Computed values

With r²SCAN+D3(BJ), we obtain for γ′-gallium selenide (space group R-3m) a theoretical band-gap energy of 1.3 eV. When GaSe (layered) is measured, the band gap is 2.05 eV. With SevenNet-0 (machine-learned potential), we obtain for IrLaP (space group P6$_3$/mmc) an average volume per atom of 21 A^3/atom. With MS2, we obtain for InPdRuCd (space group F-43m) (lattice parameters set to MgRuPdIn values) an electronic density of states near the Fermi level (within about 0.2 eV) of 0.409 states/eV per atom and a mean magnitude of the group velocity on the Fermi surface of 5.503 10⁵ m/s. With MS-B86bl, we obtain for ZnAgAu$_2$ (space group P4/mmm) (external pressure of 4 GPa) an average volume per atom of 16 A^3/atom. Calculations on Li3SbSe4 (space group I-42m) with GGA-PBEsol yield a lowest optical-branch frequency at the BZ center (negative for an imaginary mode) of 46.03 cm-1, an average ε$_∞$ of 6.006 and an orientationally averaged refractive index in the long-wavelength limit of 2.451. With HSE, we obtain for tetragonal Cs2ZnF5 (space group #123) an average volume per atom of 22 A^3/atom. With r²SCAN, we obtain for niobium diarsenide (NbAs$_2$) (space group C2/m) (remark: without LO-TO splitting) a highest phonon wavenumber at q = 0 (without LO–TO splitting) of 289 cm-1. Measurements on NbAs2 (C2/m) find a highest zone-centre phonon of 300 cm⁻¹ (monoclinic, single crystal, 10 K, polarized Raman scattering). Calculations on Al$_5$P$_2$As$_2$Sb (space group R3m) with HSE yield a theoretical min. direct gap of 1.466 eV. With PET-MAD-S 1.6 (machine-learned potential), we obtain for InCu$_2$BTeSe$_3$ (space group P1) an enthalpy of formation of -0.3 eV per atom. Calculations on VTaB$_4$ (space group Immm) with GGA-PBEsol yield a longitudinal wave speed c$_L$ in a polycrystal of 8.299 km/s, a speed of sound (shear waves, polycrystal) of 5.124 km/s and an elastic-constant Debye temperature T$_D$ of 826.9 K. Calculations on Ag$_2$SrS$_2$ (space group I4/mmm) with SevenNet-0 (machine-learned potential) yield a VRH shear modulus G of 9.67 GPa, a modulus of elasticity (Hill average) of 27.44 GPa, an elastic constant C$_{11}$ of 96.81 GPa, an elastic constant C$_{12}$ of 41.57 GPa, an elastic constant C$_{13}$ of 36.04 GPa and an elastic constant C$_{33}$ of 89.93 GPa. Calculations on IrPd$_3$GeSi$_3$ (space group R3) with GGA-PBEsol yield an average volume per atom of 14 A^3/atom. Calculations on WIr (space group P4/mmm) with LAK yield an average volume per atom of 15 A^3/atom. When WIr (Pmma) is measured, the volume is 14.78 Å³/atom (diffraction). With MACE-MPA-0 (machine-learned potential), we obtain for Pt$_3$Re (space group I4/mmm) a VRH shear modulus G of 132.4 GPa, a modulus of elasticity (Hill average) of 349.6 GPa, an elastic constant C$_{11}$ of 461.3 GPa, an elastic constant C$_{12}$ of 238.6 GPa, an elastic constant C$_{13}$ of 262.1 GPa and an elastic constant C$_{33}$ of 471.6 GPa. Calculations on Na2Be2SbAs (space group P-6m2) (1 + 1 superlattice) with GGA-PBEsol yield a CBM effective mass of 0.46 m₀. Calculations on TiMoCu (space group P4/nmm) with DFT-LDA (remark: doubtful: it includes the strain energy of another functional's geometry) yield an enthalpy of formation of -0.1 eV per atom. Calculations on NiIrZrZn (space group F-43m) (lattice parameters set to MgZrIrNi values) with GGA-PBEsol (remark: doubtful) yield a net spin moment of 0.0 μB/atom. With GGA-PBEsol, we obtain for ScGdO$_2$ (space group R-3m) (external pressure of 12 GPa) a maximum site-projected spin moment of 6.819 μB. With GGA-PBEsol, we obtain for Ru$_2$WGe (space group P4/mmm) an elastic-constant Debye temperature T$_D$ of 411.8 K. With GGA-PBEsol, we obtain for ScW2B4 (space group Immm) an elastic-constant Debye temperature T$_D$ of 715.5 K. Calculations on NaTl2NbSe4 (space group I-42m) with r²SCAN yield a theoretical density of 5.884 g/cm^3, a ⟨d$_{NN}$⟩ of 2.704 Å, a lattice parameter a of 8.057 Å, a c-axis length of 7.309 Å and a mean distance between the sodium site and the 14 closest atoms of 3.668 Å. With GGA-PBEsol, we obtain for InZn$_3$ (space group P6$_3$/mmc) an average volume per atom of 17 A^3/atom. Calculations on Ag$_2$CaGe$_2$ (space group I4/mmm) with PET-MAD-S 1.6 (machine-learned potential) yield a lowest optical-branch frequency at the BZ center (negative for an imaginary mode) of 64.13 cm-1. Calculations on Ag$_2$TiHf (space group P4mm) with MACE-MPA-0 (machine-learned potential) yield a bulk modulus B$_0$ of 128 GPa. Calculations on Zn$_3$MgTe$_4$ (space group P-4m2) with HSE yield a theoretical band-gap energy of 2.4 eV. As measured, Zn3MgTe4 (alloy, F-43m) has a band gap of 2.4 eV (UV-vis-NIR transmittance). With M06-2X, we obtain for BeHgS2 (space group Cm) (+0.75% biaxial strain in the (001) plane) a theoretical min. direct gap of 4.604 eV. With EAM (force field), we obtain for TaFePtPd (space group I-4m2) (+2% biaxial strain in the (001) plane) (remark: doubtful: it relaxed to a cell whose proportions differ from the given one's by over 8%) an average volume per atom of 15 A^3/atom. Calculations on RbZnAuS2 (space group Cmme) with GGA-PBEsol yield a harmonic mean of the directional hole effective masses of 0.348 m₀, a VRH shear modulus G of 8.48 GPa, a modulus of elasticity (Hill average) of 22.88 GPa, a Poisson's ratio ν$_H$ in the Hill approximation of 0.349 and a longitudinal wave speed c$_L$ in a polycrystal of 2.557 km/s. Calculations on ZrHfSe$_3$Te (space group P3m1) (-1.5% [1-100] uniaxial strain) with r²SCAN+D3(BJ) yield an average volume per atom of 26 A^3/atom. Calculations on CdRb$_2$F$_4$ (space group I4/mmm) (-0.8% equibiaxial strain in (001)) with HSE06+BSE yield an electron–hole binding energy of the lowest direct excitonic state of 1.488 eV, an E$_{opt}$ (first bright exciton) of 5.541 eV and an index of refraction at 589 nm (excitons included) of 1.558. With HSE, we obtain for Li$_2$KSbSe$_3$S (space group Cm) a theoretical min. direct gap of 2.255 eV. Calculations on LuLaMgSiO$_6$ (space group R3) with r²SCAN yield a lowest optical-branch frequency at the BZ center (negative for an imaginary mode) of 111.7 cm-1, an average ε$_∞$ of 4.064, an orientationally averaged refractive index in the long-wavelength limit of 2.016 and a birefringence (n$_e$ − n$_o$) of -0.029.